Simulation summary

## orthorhombic InAlAsSb (Pmm2), +1.2% uniaxial strain parallel to [010]
r²SCAN results
volume: 28.8 Å³/atom

## tetragonal Al2AsBi (I-42d)
DFT-LDA results
volume: 26.2 Å³/atom

## LaPdMnGe2 (I-4m2), at 20 GPa
DFT-LDA results
remark: doubtful
volume: 15.6 Å³/atom

## tetragonal Al3BN2P2 (P-4m2), under an applied pressure of 8 GPa
r²SCAN results
volume: 12.3 Å³/atom

## monoclinic Ti2V2N3 (C2/m)
SOGGA results
volume: 9.9 Å³/atom

## tetragonal Cu2PtIn (I4/mmm)
GGA-PBEsol results
volume: 14.4 Å³/atom

## hexagonal In2As (P6_3/mmc)
MACE-MPA-0 (machine-learned potential) results
volume: 24.5 Å³/atom

## cubic Mg3NiO4 (Pm-3m)
HSE results
volume: 9.2 Å³/atom

## triclinic W4Mo (P-1)
optB86b-vdW results
volume: 15.8 Å³/atom

## Al5P4As (Imm2)
GFN1-xTB (tight binding) results
volume: 21.5 Å³/atom

## cubic MgHg3Te4 (P-43m)
DFT-LDA results
volume: 33.7 Å³/atom

## L12 Pt3Ti (Pm-3m)
LAK results
volume: 15.6 Å³/atom
expt.: volume 14.80 Å³/atom (diffraction)

## Ga3Al2BAs6 (P3m1)
r²SCAN results
volume: 21.3 Å³/atom

## tetragonal K3O4F (I4/mmm)
HSE results
volume: 17.7 Å³/atom

## CsZnAs (Cmcm)
MACE-MPA-0 (machine-learned potential) results
volume: 32.1 Å³/atom

## rhombohedral AlBN2 (R3m), -0.8% uniaxial strain parallel to [0001]
GGA-PBEsol results
volume: 8.1 Å³/atom

## hexagonal CoSiN2 (P6_3/mmc)
MACE-MPA-0 (machine-learned potential) results
volume: 9.7 Å³/atom

## trigonal ZrMo2AlN4 (P3m1)
r²SCAN results
volume: 12.4 Å³/atom

## hexagonal Na3Sr3P2Sb (P-62m)
mBEEF results
volume: 27.3 Å³/atom

## trigonal Ba2Zn2O2SeTe (P3m1)
SevenNet-0 (machine-learned potential) results
volume: 25.3 Å³/atom

## InGa2AlP4 (I-4)
HSE results
volume: 21.6 Å³/atom

## Ag2Zn2AlGaTe6 (P1), at 6 GPa
PET-MAD-S 1.6 (machine-learned potential) results
volume: 27.1 Å³/atom

## tetragonal Ta2RuNiSn2 (I-42d)
GGA-PBEsol results
volume: 18.4 Å³/atom

## triclinic Hg6S2Te3Se (P1)
PET-MAD-S 1.6 (machine-learned potential) results
volume: 31.2 Å³/atom